First-principles data

optPBE-vdW predicts that Al4Co2Rh (R-3m) has a theoretical band gap of 0.0 eV.
PET-MAD-S 1.6 (machine-learned potential) gives CuMo (P6_3/mmc) a ΔH_f of 1.1 eV per atom.
SevenNet-l3i5 (machine-learned potential) gives W2VZr (P4/mmm) (remark: doubtful: it relaxed to a cell whose proportions differ from the given one's by over 8%) a modulus of rigidity (Hill average) of 38.72 GPa, a VRH-averaged elastic modulus E of 108.7 GPa, an elastic stiffness constant C11 of 249.9 GPa, an elastic stiffness constant C12 of 176.9 GPa, an elastic stiffness constant C13 of 172.0 GPa and an elastic stiffness constant C33 of 190.0 GPa.
r2SCAN meta-GGA gives Zn6CdO7 (R3m) a hole effective mass (harmonic mean over directions) of 0.619 m_0.
MACE-MPA-0 (machine-learned potential) predicts that Ga5In3P2As6 (R3m) (remark: without LO-TO splitting) has a highest optical phonon frequency at Γ of 342 cm^-1.
optB86b-vdW gives BSi2As (I-42d) (remark: without LO-TO splitting) a highest optical phonon frequency at Γ of 730 cm^-1.
SG4 gives lithium aluminum telluride (LiAlTe2) (I4/mcm) a CBM effective mass of 0.27 m_0.
PET-OMat-S (machine-learned potential) predicts that CdCa2Sr (P4mm) has a volume of 38 Å3/atom.
HSE06 hybrid DFT predicts that Cu3HfSe2S2 (Cmm2) (remark: doubtful: it relaxed to a cell whose proportions differ from the given one's by over 8%) has a ΔH_f of -0.7 eV per atom.
DD-r²SCANH+SOC predicts that Bi2Pb3S6 (R-3m) (on the lattice of Pb3Bi2Se6) has a theoretical lowest direct bandgap of 0.825 eV.
HSE06 hybrid DFT predicts that PtNiBr6 (R-3) (remark: not the ground state) has a volume of 25 Å3/atom.
LDA (VWN) gives Sn4GaZnRh6 (P6/mmm) a D(E) averaged from about 0.4 eV below to about 0.4 eV above E_F of 0.649 states/eV per atom.
GFN1-xTB (tight binding) predicts that rock-salt lead selenide (Fm-3m) (-3.6% uniaxial strain along [111]) (remark: without LO-TO splitting) has a highest optical phonon frequency at Γ of 34 cm^-1. When unstrained PbSe (NaCl type, Fm-3m) is measured, the zone-centre TO phonon is 44 cm⁻¹ (77 K).
r2SCAN meta-GGA predicts that Zr3ZnN4 (I4/mmm) (on the lattice of MgZr3N4) has a mean nearest-neighbour distance of 2.264 Å and an average nearest-neighbor distance at the 6-coordinate Zn site of 2.264 Å.
DFT (PBEsol) gives SnHgNa2S4 (I-4) a CBM effective mass of 0.27 m_0.
SOGGA11 gives FeSc3O (Pm-3m) (-1% biaxial strain in the (111) plane) a theoretical band gap of 0.0 eV.
PET-OMat-S (machine-learned potential) gives SnTiTe (P4/nmm) a modulus of rigidity (Hill average) of 41.46 GPa, a VRH-averaged elastic modulus E of 105.3 GPa, an elastic stiffness constant C11 of 120.4 GPa, an elastic stiffness constant C12 of 72.02 GPa, an elastic stiffness constant C13 of 39.66 GPa and an elastic stiffness constant C33 of 143.0 GPa.
HSE06 hybrid DFT gives Ni4YSi (Cmmm) a volume of 13 Å3/atom.
HSE06 hybrid DFT gives ZrInNaF6 (P312) an elastic stiffness constant C33 of 20.38 GPa, an elastic stiffness constant C44 of 6.36 GPa, a polycrystalline Poisson's ratio ν (Hill average) of 0.340, a longitudinal sound speed in the polycrystalline material of 3.000 km/s, a v_t (polycrystal) of 1.477 km/s and a Debye characteristic temperature from elastic data of 183.6 K.
DFT (PBEsol) predicts that Ti (P6/mmm) (-2.4% uniaxial strain along [1-100]) (remark: doubtful: the average over energy may be far from the value at the Fermi level itself, and can even change the other way) has a D(E) averaged from about 0.2 eV below to about 0.2 eV above E_F of 0.977 states/eV per atom.
r2SCAN meta-GGA predicts that LaNa2AgI6 (R3) has a volume of 39 Å3/atom.
r2SCAN meta-GGA predicts that Au3AgBa4As2P2 (Imm2) has a mixing energy relative to Ba2Ag2AsP and Ba2Au2AsP in the P-6m2 structure of 1.876 meV atom⁻¹.
DFT-LDA predicts that GaAg2BSSe3 (P1) has a hole effective mass (harmonic mean over directions) of 0.681 m_0.
MACE-MPA-0 (machine-learned potential) predicts that PbBi2ZrO6 (R3) has a bulk modulus B_0 of 54 GPa.
r²SCAN+D4 gives antifluorite lithium oxide a volume of 8 Å3/atom. As measured, Li2O (Fm-3m) has a volume of 8.18 Å³/atom (diffraction).
r2SCAN meta-GGA gives Al3AgAs2Te2 (P-4m2) a theoretical lowest direct bandgap of 1.290 eV.
DFT (PBEsol) predicts that InAuPd2 (P4/mmm) has a ΔH_f of -0.5 eV per atom.
DFT (PBEsol) gives Ta4Nb4MnFe (Cmmm) (+0.8% uniaxial strain along [010]) a volume of 16 Å3/atom.
DFT (PBEsol) gives tin dioxide (SnO2) (P2_1/c) a theoretical lowest direct bandgap of 0.953 eV. When SnO2 (P42/mnm) is measured, the band gap is 3.6 eV (n-type).
PET-OMAD-S (machine-learned potential) predicts that CuPt2W (P4/mmm) (-0.75% biaxial strain in the (100) plane) has a strain energy per atom of 1.852 meV atom⁻¹ and an average of the two in-plane principal stresses (tension taken as positive) of -2.848 GPa.
HSE06 hybrid DFT predicts that InCu4Mn (F-43m) (+3% uniaxial strain along [110]) has a D(E) averaged from about 0.2 eV below to about 0.2 eV above E_F of 0.305 states/eV per atom, a spin polarisation of the electronic states near the Fermi level of 15.11 %, a largest on-site spin moment of 4.579 Bohr magnetons, a strain energy per atom of 5.213 meV atom⁻¹ and a uniaxial stress (+ tensile, − compressive) of 3.466 GPa. Experiment gives unstrained InCu4Mn (P63mc) an ordered moment of 4.5 μB (for Mn, at 22 K, by neutron diffraction).
DFT (PBEsol) gives NiZnScMg (F-43m) a softest optical mode frequency at q = 0 (negative if unstable) of 100.3 cm^-1, a λ of 0.367 and an electronic mean free path at T = 300 K of 6.354 nm.